Computed values

Within rSCAN, Mn<sub>3</sub>Ga (space group P6<sub>3</sub>/mmc, no. 194) (pressurized to 4 GPa) (remark: not the ground state) is found to have a computed energy gap of 0.0 eV. Measurements on Mn3Ga (tetragonal DO22, I4/mmm) at ambient pressure find a band gap of 0 eV (a metal, no gap).
Within GGA-PBEsol, Co<sub>3</sub>Ni (space group I4/mmm, no. 139) (uniaxial [110] strain of +2%) is found to have a computed energy gap of 0.0 eV.
Within HSE, HfOSe (space group P4/nmm, no. 129) is found to have a computed energy gap of 1.6 eV.
C<sub>2</sub>Cl<sub>3</sub>N (space group Cmc2<sub>1</sub>, no. 36) (pressurized to 3 GPa) was studied in r²SCAN+D4, where its computed energy gap equals 4.6 eV.
Within revTPSS, ZrMnRh<sub>2</sub> (space group P4/mmm, no. 123) is found to have a computed energy gap of 0.0 eV.
Within HSE, Mo<sub>2</sub>Co<sub>5</sub>NiAl<sub>4</sub> (space group I4/mmm, no. 139) is found to have a computed energy gap of 0.0 eV.
Within GGA-PBEsol, Mg2Zn5STe6 (space group Cm) is found to have a computed energy gap of 1.1 eV.
Cs<sub>4</sub>IrS<sub>4</sub> (space group C2/m, no. 12) was studied in optB88-vdW (remark: not the ground state; doubtful: the gap is so narrow that the bands may be crossed or inverted), where its computed energy gap equals 0.1 eV.
Ba<sub>4</sub>Bi<sub>2</sub>S (space group I4/mmm, no. 139) (pressurized to 3 GPa) was studied in HSE, where its computed energy gap equals 1.0 eV.
α-Ta2C (space group P-3m1) (-4.5% biaxial strain in the (10-10) plane) was studied in SCAN, where its computed energy gap equals 0.0 eV. As measured, unstrained Ta2C (P-3m1) has a band gap of 0 eV (a metal, no gap).
KCrOsO<sub>6</sub> (space group P312, no. 149) was studied in GGA-PBEsol, where its computed energy gap equals 0.0 eV.
Within HSE, Lu<sub>3</sub>HfN<sub>4</sub> (space group Cmmm, no. 65) is found to have a computed energy gap of 0.0 eV.
monoclinic MgWO<sub>4</sub> was studied in DFT-LDA, where its computed energy gap equals 3.3 eV. Experimentally, it has a band gap of 4.95 eV (77 K, excitation threshold of thermally stimulated luminescence).
BaSr3SeTe3 (space group Amm2) was studied in TPSSh, where its computed energy gap equals 2.3 eV.
Within evGW0@r²SCAN, TaF<sub>3</sub>Br (space group C2/m, no. 12) is found to have a computed energy gap of 4.8 eV.
HgMg<sub>3</sub>Se<sub>3</sub>Te (space group P3m1, no. 156) was studied in HISS, where its computed energy gap equals 1.6 eV.
CdNi<sub>2</sub>Br<sub>6</sub> (space group P-31m, no. 162) was studied in evGW@r²SCAN, where its computed energy gap equals 5.4 eV.
Within r²SCAN, epsilon-Co<sub>3</sub>N is found to have a computed energy gap of 0.0 eV.
Within GGA-PBEsol, HfTiRu3 (space group P4mm) is found to have a computed energy gap of 0.0 eV.
Sb2Te3 (space group P-3m1) (+3% uniaxial strain along [1-100]) was studied in TASK, where its computed energy gap equals 0.5 eV. In experiments on unstrained Sb2Te3 (rhombohedral, R-3m), the band gap is 0.3 eV.
Within HSE, La<sub>5</sub>As<sub>4</sub>Sb (space group I4/mmm, no. 139) (-0.75% (001) biaxial strain) is found to have a computed energy gap of 0.0 eV.
Mg<sub>2</sub>ZnHgSe<sub>4</sub> (space group Cm, no. 8) (uniaxial [100] strain of -1%) was studied in DD-PBE0, where its computed energy gap equals 2.0 eV.
Within GGA-PBEsol, CsTaAs<sub>2</sub>O<sub>8</sub> (space group C2/m, no. 12) (+1% (010) biaxial strain) is found to have a computed energy gap of 3.1 eV.
W<sub>4</sub>Ru<sub>3</sub>Co (space group I4/mmm, no. 139) (in the Ta<sub>4</sub>Ru<sub>3</sub>Co lattice) was studied in r²SCAN, where its computed energy gap equals 0.0 eV.
Within PBEsol+SOC, TaNb<sub>3</sub>As<sub>2</sub>P<sub>2</sub> (space group Cm, no. 8) is found to have a computed energy gap of 0.0 eV.
CdMgSTe (space group I-4m2, no. 119) (pressurized to 6 GPa) was studied in v2-sregTM, where its computed energy gap equals 0.0 eV.
C<sub>24</sub>H<sub>56</sub>BiI<sub>9</sub>N<sub>4</sub> (space group P-1, no. 2) was studied in r²SCAN+SOC, where its computed energy gap equals 2.2 eV. As measured, it has an optical gap of 1.58 eV (absorption onset).
CrV<sub>2</sub>ZnN (space group P4/mmm, no. 123) (in the CrFe<sub>2</sub>ZnN lattice) was studied in PBEsol+DMFT, where its computed energy gap equals 0.0 eV.
B4P2AsSb (space group P3m1) was studied in HSE, where its computed energy gap equals 0.8 eV.
Within HSE, Pb<sub>3</sub>ZnSeTe<sub>3</sub> (space group P3m1, no. 156) is found to have a computed energy gap of 1.1 eV.
Within r²SCAN, TaN (space group P6<sub>3</sub>mc, no. 186) is found to have a computed energy gap of 0.0 eV. When TaN (ε, hexagonal, P-62m) is measured, the band gap is 0 eV (a metal, no gap).
YAgAl (space group C2/m, no. 12) was studied in DFT-LDA, where its computed energy gap equals 0.0 eV.